DFT results

Compound; Space group; Case; Theory; Remark; Result; experimental value
TiTaC2; R-3m; (11-20) face, 4.6 Å film; PBE; -; E_vac − EF 4.04 eV; -
MgZnF4; Cmmm; (100) face, 10.1 Å film; PBE; -; theoretical E_gap 4.09 eV; -
BaSeS; Cc; -; PBE; -; formation energy from the elements -1.39 eV atom⁻¹; -
Al3P2As; P3m1; (11-20) face, 5.9 Å film; LDA; doubtful: it includes the strain energy of another functional's geometry; γ_surf 1.06 J/m^2; -
Cd2SnO4; -; (010)-cut slab, about 10 Å thick; HSE06; -; E_vac − E_VBM 6.91 eV; -
Sc5InN6; C2/m; (100) face, 14.3 Å film; PET-MAD-S 1.6 (machine-learned potential); -; γ_surf 2.95 J/m^2; -
NbSiC2; P6_3mc; (10-10) face, 8.2 Å film; LDA; -; "mean NN distance 1.893 Å; geometric slab thickness excluding atomic radii 7.679 Å; minimum interatomic distance 1.791 Å"; -
Mo; -; (110) face, 11.2 Å film; PBEsol; -; E_vac − EF 4.61 eV; work function = 4.95 eV ((110) face)